DFT results

1. LiCaCl3 (lithium calcium chloride) [#36]: PET-MAD-S 1.6+D3(BJ) (machine-learned potential) average volume per atom 22.0 Å3/atom
2. PtNiAl2 [Fm-3m]: PBEsol average volume per atom 13.1 Å3/atom
3. Co-Pt-Ni compound CoPt6Ni5 [#71]: PET-OMat-S (machine-learned potential) average volume per atom 13.3 Å3/atom
4. PbGe3Te4 [#160], under 1 GPa pressure: PBEsol average volume per atom 28.0 Å3/atom
5. ZrIr2Si2 (zirconium iridium silicide) [#139]: MS1 average volume per atom 15.3 Å3/atom
6. Ti-Cu-Ga compound TiCu2Ga [#225]: PET-OMat-S (machine-learned potential) average volume per atom 13.6 Å3/atom
7. HfMo2Si3C6 [#156]: r2SCAN average volume per atom 12.1 Å3/atom
8. Sc8Ge4O [#166], under 5 GPa pressure: PBEsol average volume per atom 18.0 Å3/atom
9. InSb3Al4N8 [R3m]: r2SCAN average volume per atom 14.3 Å3/atom
10. NbS (niobium sulfide) [#187], +1% equibiaxial strain in (10-10): BEEF-vdW average volume per atom 15.9 Å3/atom [experiment: unstrained NbS (P-6m2): volume 15.55 Å³/atom (diffraction)]
11. PbAgAsS4 [#82]: HSE06 (remark: doubtful: two programs disagree under PBEsol) average volume per atom 29.8 Å3/atom
12. TiMnFePt [Pmmm], -1.2% uniaxial strain along [001]: PBEsol average volume per atom 13.2 Å3/atom
13. V-Ir-Ga compound VIr3Ga2 [#123], under 5 GPa pressure: r2SCAN-L average volume per atom 13.8 Å3/atom
14. SrO (strontium oxide) [#194]: PET-MAD-S 1.6 (machine-learned potential) average volume per atom 16.9 Å3/atom [experiment: SrO (Fm-3m): volume 17.01 Å³/atom (diffraction)]
15. Ca-Au-Zn-Ga compound Ca2Au4Zn3Ga [#115], -4.5% [110] uniaxial strain: r2SCAN average volume per atom 19.8 Å3/atom
16. Nb-Pt compound NbPt8 [#139]: r2SCAN average volume per atom 15.5 Å3/atom
17. Cs2USe4 (cesium uranium selenide) [#139]: r2SCAN+D4 average volume per atom 37.6 Å3/atom
18. Ti5Si (titanium silicide) [#65], under 5 GPa pressure: r2SCAN average volume per atom 15.6 Å3/atom
19. NaInGeS4 [I-4]: r2SCAN average volume per atom 26.6 Å3/atom
20. Co-Pd-Au-In compound CoPdAu2In [#156], +1% [0001] uniaxial strain: HISS average volume per atom 18.5 Å3/atom
21. Mo4GaGeC2 [#187]: PBEsol average volume per atom 13.0 Å3/atom
22. Pd2SSe [#115]: r2SCAN average volume per atom 20.3 Å3/atom
23. CsKCu2C4 (cesium potassium copper carbide) [#123]: PET-OMat-S (machine-learned potential) average volume per atom 26.4 Å3/atom
24. Ag2HgGeO4 [#5]: PBEsol average volume per atom 14.4 Å3/atom
25. FeGe2 (iron germanide) [#123], NM calculation: r2SCAN average volume per atom 14.2 Å3/atom
26. XeC2O4F2 [C2/m], at 1.5 GPa: LDA average volume per atom 13.8 Å3/atom
27. Ta-W compound Ta3W5 [#155]: TM average volume per atom 16.8 Å3/atom
28. Au-In compound Au4In [#74]: HSE03 average volume per atom 18.6 Å3/atom
29. W-Pd compound WPd7 [#139], under 6 GPa pressure: r2SCAN average volume per atom 14.6 Å3/atom
30. Au2Ag3 [Immm]: r2SCAN average volume per atom 17.4 Å3/atom
31. MnCrF6 (manganese chromium fluoride) [#148]: PBEsol average volume per atom 12.0 Å3/atom
32. BaTl2O4 (barium thallium oxide) [#63]: r2SCAN average volume per atom 15.8 Å3/atom